Simulation summary

| formula | symmetry | system | theory | remark | result | measured |
|---|---|---|---|---|---|---|
| monoclinic Cu$_2$ZnIn$_2$Se$_5$ | Cm | - | r2SCAN | - | formation energy -0.6 eV/atom | - |
| trigonal Mg$_2$Zn$_4$Se$_5$Te | P3m1 | - | r2SCAN | - | formation energy -1.0 eV/atom | - |
| L12 NbZn$_3$ | - | - | PET-OMAD-S (machine-learned potential) | - | shear modulus (Hill average) 70.91 GPa; Young's modulus (Hill average) 180.8 GPa; elastic constant C11 205.2 GPa; elastic constant C12 98.13 GPa; elastic constant C44 85.60 GPa; Poisson's ratio (Hill average) 0.275 | - |
| monoclinic SnGeSeTe | P2$_1$/m | uniaxially strained by -1% along [010] | DD-PBE0 | doubtful: the step to a band edge, which was taken from another method's bands, may not hold here | calculated band gap 0.5 eV | - |
| Cd2YSnN | P4/mmm | - | r2SCAN | - | volume 20 Å³/atom | - |
| AuIn2SnBi | P3m1 | - | PBEsol | - | density of states within about 0.2 eV of the Fermi level 0.483 states/eV per atom | - |
| tetragonal RhCu$_7$ | P4/mmm | - | HSE06 | - | volume 12 Å³/atom | - |
| MgAs2O6 | P-31m | - | PET-OMAD-S (machine-learned potential) | - | volume 10 Å³/atom | - |
| Al2SiTe | I-42d | - | revTPSS | - | hole mass (harmonic mean over directions) 0.266 m_e | - |
| tetragonal iron disilicide | P4/mmm | uniaxially strained by +2% along [001] | rVV10 | - | volume 13 Å³/atom | unstrained FeSi2 (P4/mmm): volume 12.88 Å³/atom (diffraction) |
| monoclinic Ca$_4$Zn$_2$Ni$_3$Ru | Cm | - | PET-OMat-S (machine-learned potential) | - | bulk modulus 63 GPa | - |
| orthorhombic TaPt | Pmma | - | r2SCAN | without LO-TO splitting | highest zone-center phonon 176 cm-1 | - |
| orthorhombic Li$_2$CsCl$_3$ | Immm | fixed Li$_2$TlCl$_3$ cell | HSE06 | - | lowest optical phonon at the zone centre (negative if imaginary) -50.62 cm⁻¹ | - |
| hexagonal YPtAs | P6$_3$mc | - | TPSS | - | density of states within about 0.2 eV of the Fermi level 0.368 states/eV per atom | - |
| trigonal HfSn$_3$S$_3$Se$_5$ | P3m1 | uniaxially strained by +1.5% along [11$\bar{2}$0] | HSE06+D3(BJ) | - | calculated band gap 1.1 eV | - |
| Ag8InSn3 | Imm2 | - | SevenNet-0 (machine-learned potential) | - | volume 20 Å³/atom | - |
| tetragonal Sb$_4$AlNAs$_4$ | I$\bar{4}$ | uniaxially strained by -1% along [110] | HSE06 | - | energy relative to the unstrained cell 0.310 meV/atom; uniaxial stress, positive in tension -0.404 GPa | - |
| MoPt2-type VNi$_2$ | - | (010) in-plane biaxial strain of -0.8% | HSE12s | - | volume 11 Å³/atom | unstrained VNi2 (Immm): volume 11.57 Å³/atom (diffraction) |
| monoclinic BeMn$_4$Se$_2$Te$_3$ | Cm | fixed BeCd$_4$Se$_2$Te$_3$ cell | HSE06 | without LO-TO splitting | highest zone-center phonon 430 cm-1 | - |
| trigonal Sr$_2$H$_3$Br | P$\bar{3}$m1 | - | SOGGA | - | static dielectric constant 11 | - |
| TaN | P-62m | +0.8% biaxial strain in the (0001) plane | r2SCAN | without LO-TO splitting | highest zone-center phonon 676 cm-1 | - |
| tetragonal HfZrCN | P4/mmm | - | LDA | - | density of states within about 0.2 eV of the Fermi level 0.233 states/eV per atom; mean Fermi velocity 8.555 10⁵ m/s; shear modulus (Hill average) 201.5 GPa; Young's modulus (Hill average) 486.6 GPa; elastic constant C11 534.5 GPa; elastic constant C12 183.5 GPa | - |
| Al3B2As5 | Imm2 | - | r2SCAN | - | volume 19 Å³/atom | - |
| PbCd3Se2Te2 | Amm2 | - | PET-MAD-S 1.6 (machine-learned potential) | - | lowest optical phonon at the zone centre (negative if imaginary) 20.89 cm⁻¹; mean lattice thermal conductivity at 300 K 1.254 W/(m K); mean lattice thermal conductivity at 300 K with a single isotope of each element 1.260 W/(m K) | - |
| orthorhombic CdSnAsBi | I2$_1$2$_1$2$_1$ | - | r2SCAN+SOC | - | formation energy 0.0 eV/atom | - |
| cubic NbPtNi$_4$ | F$\bar{4}$3m | - | r2SCAN-L | - | calculated band gap 0.0 eV | - |
| orthorhombic SrMn$_2$NAs | Cmcm | - | WC | - | largest spin moment on one atom 2.755 μB | - |
| Sc3Cu2Zn3 | P-62m | - | PET-OMAD-S (machine-learned potential) | - | lowest optical phonon at the zone centre (negative if imaginary) 91.43 cm⁻¹ | - |
| monoclinic CsC$_2$O$_2$ | C2/m | uniaxially strained by -1.2% along [010] | PBEsol | - | volume 19 Å³/atom | - |
| orthorhombic RbKInF$_5$ | Pmmm | - | PET-MAD-S 1.6 (machine-learned potential) | without LO-TO splitting | highest zone-center phonon 570 cm-1 | - |
| rhombohedral Pb$_6$CdSTe$_6$ | R3m | (0001) in-plane biaxial strain of -0.75% | GFN1-xTB (tight binding) | - | energy relative to the unstrained cell 0.683 meV/atom; mean in-plane stress, positive in tension -0.513 GPa | - |
| monoclinic Ag$_2$CdSiSTe$_3$ | Cm | - | rev-vdW-DF2 | - | shear modulus (Hill average) 11.96 GPa; Young's modulus (Hill average) 32.48 GPa; Poisson's ratio (Hill average) 0.358; longitudinal speed of sound in a polycrystal 3.166 km/s; transverse speed of sound in a polycrystal 1.488 km/s | - |